DFT results

formula, space group, system, theory, computed band gap [eV], experimental value
WC-type MoP, -, "ε_biax = +3% in the (112̄0) plane, all other strains zero", HSE03, 0.00, "unstrained MoP (P-6m2): band gap 0 eV (a metal, no gap)"
MgC₂, P4₂/mnm, -, DFT-HSE06, 3.79, -